CH5NS2 (Pc, monoclinic), pressure: 4 GPa by rev-vdW-DF2 -> theoretical direct gap E_g,dir 1.173 eV
La2O3 (Pnma, orthorhombic) by HSE06 -> theoretical direct gap E_g,dir 4.113 eV [lab value: La2O3 (C-form, Ia-3): optical gap = 5.6 eV (film, onset of strong absorption, UV absorption edge)]
Cs2U2O7 (C2/m, monoclinic), ε_biax = +2.25% in the (001) plane by PBEsol -> theoretical direct gap E_g,dir 1.583 eV
Ag2HfSSe2 (C2/m, monoclinic) by r2SCAN -> theoretical direct gap E_g,dir 1.071 eV
Bi2TeSe2 (C2/m, monoclinic) by r2SCAN+D3(BJ) -> theoretical direct gap E_g,dir 0.577 eV [lab value: Bi2TeSe2 (alloy, R-3m): band gap = 0.25 eV (ARPES at 10-80 K)]
CBrN (Imm2) by rev-vdW-DF2 -> theoretical direct gap E_g,dir 4.805 eV
Al3B2Sb3As2 (R3m, rhombohedral) by M05 (remark: doubtful: the k-mesh, or the interpolation on it, may be too coarse) -> theoretical direct gap E_g,dir 0.828 eV
Ga7PAs6 (R3m, rhombohedral) by rev-vdW-DF2 -> theoretical direct gap E_g,dir 0.441 eV
Pb4ZnSe4Te (P3m1, trigonal) by HSE06 -> theoretical direct gap E_g,dir 1.459 eV
PbBi2Te2Se2 (P2/m), +3% uniaxial strain along [100] by rev-vdW-DF2 -> theoretical direct gap E_g,dir 0.241 eV
ordered TiS0.5Se0.5Te (R3m, rhombohedral) by rVV10 -> theoretical direct gap E_g,dir 0.535 eV
C11H13ClN2O (P-1, triclinic), uniaxially strained by +1.5% along [100] by rVV10 -> theoretical direct gap E_g,dir 3.012 eV
Cs4RbCuSb2 (R-3m, rhombohedral), +2% strain along [1-100], no Poisson relaxation by GLLB-SC -> theoretical direct gap E_g,dir 2.467 eV
RuGa2 (Fddd, orthorhombic) by HSE06 -> theoretical direct gap E_g,dir 1.534 eV
Pb3HgSSe3 (Cm) by HISS -> theoretical direct gap E_g,dir 1.392 eV, hole effective mass m_h* harmonically averaged over directions 0.336 m₀
face-centered cubic Ar by HSEsol -> theoretical direct gap E_g,dir 10.17 eV [lab value: band gap = 14.16 eV (solid, 4.2 K, exciton absorption series limit)]
Mg3InN3 (P63/mmc, hexagonal) by r2SCANh -> theoretical direct gap E_g,dir 0.841 eV
ordered HfRhSb0.75As0.25 (P-43m, cubic), fixed Ti4Rh4Sb3As cell by HSE06 -> theoretical direct gap E_g,dir 1.723 eV, hole effective mass m_h* harmonically averaged over directions 0.332 m₀
Sn6Te5Se (C2/m) by B1WC -> theoretical direct gap E_g,dir 0.198 eV
CH2ClI (Pna21), +0.5% biaxial strain in the (001) plane by PBE0 -> theoretical direct gap E_g,dir 5.406 eV
ordered Na0.5Li0.5CaBr3 (R3, rhombohedral) by HSEsol -> theoretical direct gap E_g,dir 5.673 eV
Cd3GeS3Te (Amm2) by HSE06 -> theoretical direct gap E_g,dir 2.073 eV, median of the energy distribution of optical transitions 4.943 eV
Sr2CoH5 (I4mm, tetragonal) by mBJ -> theoretical direct gap E_g,dir 0.629 eV
ordered GeSe0.5Te0.5 (Pmn21, orthorhombic), ε_biax = +1.2% in the (010) plane by B1WC -> theoretical direct gap E_g,dir 1.207 eV